Within r²SCAN+D3(BJ)-ATM, the (100) surface of ordered Ga0.5Al0.5As0.5Sb0.5 [Pmm2] (10.5 Å film) is found to have an E_vac − E_CBM of 4.2 eV.
A sheet of GaTe (gallium telluride) [R-3m] (1 layer) was studied in DFT (LDA), where its E_vac − E_CBM equals 4.1 eV.
Within DFT (LDA), the (001) surface of ordered LiTe0.5S1.5 [P21/c] (11.5 Å film) is found to have an E_vac − E_CBM of 4.6 eV.
Within r²SCAN+rVV10, the (010) surface of Mn2GeO4 [Pbam] (13.9 Å film) (remark: not the ground state) is found to have an E_vac − E_CBM of 3.7 eV.
The (100) surface of Tl2HgSnTe4 (thallium mercury tin telluride) [I-42m] (8.4 Å film) was studied in mBEEF, where its E_vac − E_CBM equals 4.4 eV.
Within HSEsol, the (010) surface of SrScCuTe3 (strontium scandium copper telluride) [P21/m] (4.2 Å film) is found to have an E_vac − E_CBM of 3.1 eV.
A sheet of PdSeO3 [C2/m] (3 layers) was studied in optB88-vdW, where its E_vac − E_CBM equals 4.7 eV.
A sheet of YHBrI [P-3m1] (1 layer) was studied in r²SCAN+D3(BJ) (remark: doubtful), where its E_vac − E_CBM equals 2.5 eV.
Within vdW-DF-cx, a (100) film of Pb2SnS3 (about 8 Å thick ({110} on the underlying cubic axes)) is found to have an E_vac − E_CBM of 3.4 eV.
The (110) surface of LiHTe [Pmc21] (11.2 Å film) was studied in DFT-PBEsol, where its E_vac − E_CBM equals 2.7 eV.
The (110) surface of Ca4O3F2 [C2/m] (12.6 Å film) was studied in DFT-PBEsol, where its E_vac − E_CBM equals 1.5 eV.
Within r²SCAN+rVV10, the (10-10) surface of wurtzite CdTe [P63mc] (11.9 Å film) is found to have an E_vac − E_CBM of 3.9 eV. Measurements on CdTe (F-43m) find an electron affinity of 4.28 eV.
Within DFT (LDA), a sheet of SnI2 (tin iodide) [C2/m] (2 layers) is found to have an E_vac − E_CBM of 4.2 eV.
The (100) surface of Gd2S3-type Sc2O3 [Pnma] (5.6 Å film) was studied in r²SCAN+rVV10, where its E_vac − E_CBM equals 3.1 eV.
The (101) surface of BaCaPb intermetallic [P4/nmm] (4.4 Å film) was studied in DFT-HSE06, where its E_vac − E_CBM equals 2.1 eV.
Within HSE12s, the (010) surface of CdSnHg2Se4 (cadmium tin mercury selenide) [Pmn21] (15.0 Å film) (remark: doubtful: the k-mesh, or the interpolation on it, may be too coarse) is found to have an E_vac − E_CBM of 3.4 eV.